First-principles data

crystal; space group; case; method; remark; result; measured
orthorhombic GaAlAsSb; I212121; -; DFT (LDA); without LO-TO splitting; highest optical phonon frequency at Γ 358 cm^-1; -
tetragonal SrPbBr4; P4/nmm; -; rev-vdW-DF2; -; formation energy per atom -1.62 eV per atom; -
hexagonal CaHgAs; P63/mmc; -; DFT (LDA); -; electronic DOS in a window of about ±0.2 eV centered on the Fermi energy 0.401 states/eV per atom; -
rhombohedral FePt2Ni4; R-3m; -; DFT (r2SCAN); doubtful: it includes the strain energy of another functional's geometry; formation energy per atom -0.02 eV per atom; -
fluorite-type tin dioxide; Fm-3m; -; DFT-PBE; -; lowest optical phonon frequency at Γ (imaginary shown as negative) 292.5 cm^-1; -
tetragonal BaRhAgAs2; I-4m2; -1.5% isotropic strain within the (001) plane; SCAN; -; electronic DOS in a window of about ±0.2 eV centered on the Fermi energy 0.731 states/eV per atom; -
cubic double perovskite strontium magnesium tungstate; -; -; DFT-PBE; doubtful; relative energy E_rel (reference: P4/mbm structure) -181.6 meV/atom; -
trigonal CdZnO2; P3m1; +1.5% isotropic strain within the (10-10) plane; DFT (r2SCAN); -; calculated band gap Eg 0.39 eV; -
trigonal Cu2GaAlO4; P-3m1; +2% isotropic strain within the (0001) plane; MACE-MPA-0 (machine-learned potential); -; "elastic strain energy 7.239 meV/atom; half-trace of the in-plane stress tensor (compression negative) 5.162 GPa"; -
orthorhombic Zr2HfSiO8; Cmmm; -; MACE-MPA-0 (machine-learned potential); without LO-TO splitting; highest optical phonon frequency at Γ 779 cm^-1; -
tetragonal W3MoGe3Si5; P4mm; -1.2% isotropic strain within the (001) plane; PET-OMAD-S (machine-learned potential); -; "elastic strain energy 5.670 meV/atom; half-trace of the in-plane stress tensor (compression negative) -5.542 GPa"; -
B2 WMo; Pm-3m; -; PET-MAD-S 1.6 (machine-learned potential); -; lowest optical phonon frequency at Γ (imaginary shown as negative) 175.4 cm^-1; -
tetragonal Al4P2AsSb; P-42m; -; DFT (r2SCAN); -; "unit cell dimension a 5.696 Å; c-axis lattice parameter 5.704 Å; crystallographic density Dx 3.289 g/cm³; nearest-neighbor distance averaged over all atoms 2.441 Å"; -
wurtzite gallium phosphide; P63mc; -1.5% isotropic strain within the (0001) plane; GFN1-xTB (tight binding); -; V/N 22.0 Å³ per atom; unstrained GaP (F-43m): volume 20.24 Å³/atom (diffraction)
rhombohedral Li5NCl2; R-3m; +0.75% axial strain in the [1-100] direction; DFT (r2SCAN); -; V/N 13.6 Å³ per atom; -
orthorhombic Mn3Ni3Ge2; Amm2; -; vdW-DF-cx; -; net magnetization 0.79 μB/atom; -
rhombohedral ZrSiO4 (zirconium silicate); R-3m; -; rigid-ion Morse (force field); -; V/N 9.7 Å³ per atom; ZrSiO4 (I41/amd): volume 10.94 Å³/atom (diffraction)
hcp Co; P63/mmc; -; DFT-PBE; without LO-TO splitting; highest optical phonon frequency at Γ 234 cm^-1; -
WC-type NbN; P-6m2; -; CHGNet 0.3.0 (machine-learned potential); -; lowest optical phonon frequency at Γ (imaginary shown as negative) 433.4 cm^-1; -
MgCd2Te3; P3m1; -; DFT (LDA); -; V/N 33.4 Å³ per atom; -
tetragonal Th2Si; I4/mcm; -; DFT-PBEsol; -; electronic DOS in a window of about ±0.2 eV centered on the Fermi energy 0.737 states/eV per atom; -
LiAgCl2; P4/mmm; -; PET-OMat-S (machine-learned potential); -; B0 35 GPa; -
In3AlGa2Se6; -; sheet, +1.2% biaxial strain in its plane; PW91; -; directionally averaged hole effective mass (harmonic mean) 2.616 m₀; -
MgIn; Pm-3m; -; MACE-MPA-0 (machine-learned potential); -; V/N 24.0 Å³ per atom; MgIn (P4/mmm): volume 23.03 Å³/atom (diffraction)
CuI; -; sheet; GFN1-xTB (tight binding); -; calculated band gap Eg 5.26 eV; -
rhombohedral Co3PtSi4; R3; sheared by +1.12% between the [11-20] and [0001] axes; DFT-PBE; -; "electronic DOS in a window of about ±0.2 eV centered on the Fermi energy 0.431 states/eV per atom; elastic strain energy 0.362 meV/atom; shearing stress 0.861 GPa"; -
trigonal MoSeTe; P-3m1; +2.4% isotropic strain within the (0001) plane; rev-vdW-DF2; -; lattice strain Δd/d0 of the (0001) planes -1.184 %; -
D019 YAl3; P63/mmc; -; DFT (r2SCAN); -; V/N 19.6 Å³ per atom; -
hexagonal zinc sulphide; -; -; DFT-PBE; -; "arithmetic mean of the Voigt and Reuss shear moduli 32.41 GPa; polycrystalline Young's modulus (Hill) 84.05 GPa; elastic stiffness c11 114.7 GPa; elastic stiffness c12 51.10 GPa; elastic stiffness c13 38.64 GPa"; shear modulus 33.3 GPa (single crystal), Young's modulus 87.3 GPa (single crystal), C11 122 GPa (single crystal, ultrasonic), C12 59 GPa (single crystal, ultrasonic), C13 45 GPa (single crystal, ultrasonic)
trigonal LaLuAl2O6; P-3m1; +1.5% isotropic strain within the (11-20) plane; DFT-PBE; -; V/N 12.9 Å³ per atom; -
Mg2NiCd2Zn; F222; +2% uniaxial strain along [100]; vdW-DF2; -; V/N 19.4 Å³ per atom; -
orthorhombic Ta2O5 (tantala); Pmm2; -1.2% axial strain in the [010] direction; PET-OMat-S (machine-learned potential); -; "elastic strain energy 1.213 meV/atom; tension-positive uniaxial stress -2.551 GPa"; -